Calculated properties

compound, space group, system, functional, remark, result, measured
cubic sodium bismuthide, -, -, LDA, -, VRH shear modulus G 11.37 GPa; VRH-averaged elastic modulus E 29.23 GPa; second-order elastic constant C11 26.70 GPa; second-order elastic constant C12 20.76 GPa; second-order elastic constant C44 25.38 GPa; Poisson's ratio νH in the Hill approximation 0.286, -
LiNbO3-type magnesium metasilicate, -, +2.4% biaxial strain parallel to (0001), MACE-MPA-0 (machine-learned potential), -, mean atomic volume 9.0 Å^3/atom, unstrained MgSiO3 (Pbca): volume 10.43 Å³/atom (diffraction)
Mn6PtAl2, "P-62m, no. 189", -, PET-OMat-S (machine-learned potential), -, lowest Γ-point phonon frequency excluding acoustic modes (imaginary reported as negative) -54.25 cm⁻¹, -
SnSSe, "P3m1, no. 156", -1.2% [1-100] uniaxial strain, PET-MAD-S 1.6+D3(BJ) (machine-learned potential), -, mean atomic volume 24.3 Å^3/atom, -
FeCo2Ni, "P4/mmm, no. 123", same cell size and shape as FePt2Ni, r²SCAN, -, net spin moment 1.93 μB/atom, -
ordered WSe1.5Te0.5, "Pmm2, no. 25", -, optB88-vdW, -, electron band mass 0.62 m_0, -
Ga2AlBN4, "Cm, no. 8", -, GGA-PBEsol, -, unit cell dimension a 11.04 angstrom; b-axis length 3.021 angstrom; c 5.227 angstrom; crystallographic density Dx 4.995 g/cm3; mean nearest-neighbour (NN) spacing 1.742 angstrom; lattice parameter β (conventional cell) 117.2 deg, -
Sc5In2N7, "Immm, no. 71", "-2.4% [100] uniaxial strain, lateral dimensions fixed", PET-OMAD-S (machine-learned potential), -, strain energy 8.574 meV/atom; applied uniaxial stress (σ > 0 for tension) -10.22 GPa, -
TiCrC2, "R-3m, no. 166", -1.5% biaxial strain parallel to (11-20), GGA-PBEsol, -, c 14.21 angstrom; crystallographic density Dx 5.873 g/cm3; mean nearest-neighbour (NN) spacing 2.026 angstrom; minimum first-shell coordination distance d_min of C 2.006 angstrom; largest C–ligand distance in the first coordination shell 2.106 angstrom; εzz (z normal to the (11-20) plane) 0.962 %, -
LaYScAlO6, "R3, no. 146", +2.4% biaxial strain parallel to (10-10), r²SCAN, doubtful, electron band mass 3.63 m_0, -
ordered Si0.5Ge0.5, "P63/mmc, no. 194", -, LAK, doubtful: it includes the strain energy of another functional's geometry, E_form 0.63 eV per atom, -
P-gold(I) bromide, -, -, r2SCAN+rVV10, -, electron band mass 0.71 m_0, -